| Formula | Symmetry | Case | Theory | Result | experiment |
|---|---|---|---|---|---|
| ZrMoRu₂(100) | I4/mmm | - | r2SCAN+rVV10 | surface energy 2.2 J/m2 | - |
| Ru₄SiP | P2₁/m | - | r2SCAN | formation energy -0.4 eV/atom | - |
| system of composition (HF)₃(H₂S)(NH₂F) | - | - | PySCF (PBE-D3) | binding per molecule 37.1 kJ/mol; share of the interaction beyond pairs 37.1 %; largest H-F stretch 20.0 pm | - |
| MoAs2 | Cmc21 | - | r2SCAN | volume 17 Å³/atom | MoAs2 (C2): volume 16.77 Å³/atom (diffraction) |
| 10^16.5 cm⁻³ K-doped CuGaSe₂ from growth at 350 °C, Cu share 1 and anion share 1 | - | - | VASP (PBEsol) | acceptor level 0.0408 eV; log10 of the compensating charge per cm³ 16.83; supersaturation 1.14 eV | - |
| Ge-GaPO₄ (ATS, H⁺ form) | - | - | Our DFT code (PBE-D4) | binding of NH3 113 kJ/mol; binding of H2O 61.2 kJ/mol; binding of PH3 46.1 kJ/mol; largest sphere that passes 5.8 Å | - |
| YNb3N6 | C2 | - | r2SCAN | density 5.36 g/cm³; cohesive energy 6.39 eV/atom | - |
| CuScS₂(10-12) | P3m1 | - | r2SCAN+rVV10 | surface energy 0.7 J/m2 | - |
| SnMoO₅ | P-1 | - | r2SCAN | calculated band gap 2.6 eV | - |
| PbF₂ (plumbous fluoride) | Fm-3m | - | r2SCAN+rVV10 | density 7.96 g/cm³; energy above competing phases 13 meV/atom; cohesive energy 4.20 eV/atom | density 7.79 g/cm³ (fluorite, single crystal, 300 K, X-ray density); PbF2 (PbCl2 type, Pnma): cohesive energy 244.2 kcal/mol, or 3.53 eV per atom |
| CaAl₄O₇ (monocalcium dialuminate) | C2/c | gap: HSE06, wavelength: 589, thickness: 500 | r2SCAN+rVV10 with independent particles and HSE06's gap, where absorption reaches 1 per μm | photon energy at which absorption reaches 1 per μm 6.22 eV | - |
| Rh₃Cu/Ir(111) under −0.3% strain at 180 °C | - | - | RPBE energies in a Boltzmann average over cells with 0 to 3 CO | CO coverage 0.50 ML | - |